GaSeCl (P2₁/m)
functional: LDA
remark: without LO-TO splitting
ω_max(Γ): 420 cm^-1

Sn₄Cu (Ccce), +1% uniaxial strain parallel to [010]
functional: PBEsol
remark: without LO-TO splitting
ω_max(Γ): 156 cm^-1

Zr₂S (P6₃/mmc), +1.5% uniaxial strain parallel to [0001]
functional: HSE06
remark: without LO-TO splitting
ω_max(Γ): 321 cm^-1

Cu₂SrMg (P6₃/mmc)
functional: PBEsol
remark: without LO-TO splitting
ω_max(Γ): 306 cm^-1

HgLi₂Se (Fm-3m)
functional: vdW-DF
remark: without LO-TO splitting
ω_max(Γ): 280 cm^-1

AgO₂F₆ (P-1), at 1 GPa
functional: rVV10
remark: doubtful: the cell may not be fully relaxed; without LO-TO splitting
ω_max(Γ): 1663 cm^-1

Pb₂Na₂S₃ (C2/m), +1.5% strain along [001], no Poisson relaxation
functional: r2SCAN
remark: without LO-TO splitting
ω_max(Γ): 254 cm^-1

InRuZr₂ (P4/mmm), at 8 GPa
functional: HSE06
remark: without LO-TO splitting
ω_max(Γ): 228 cm^-1

SnNaBr₃ (Cmc2₁)
functional: r2SCAN+rVV10
remark: without LO-TO splitting
ω_max(Γ): 192 cm^-1

B2 FeSi
functional: PBEsol
remark: without LO-TO splitting
ω_max(Γ): 330 cm^-1
experiment: FeSi (cubic B20, P213): highest zone-centre phonon = 454 cm⁻¹ (single crystal, 4 K, far-infrared reflectivity)

GaFeGe (F-43m)
functional: vdW-DF-cx
remark: without LO-TO splitting
ω_max(Γ): 234 cm^-1

SnZnO₃ (Amm2)
functional: r2SCAN
remark: without LO-TO splitting
ω_max(Γ): 747 cm^-1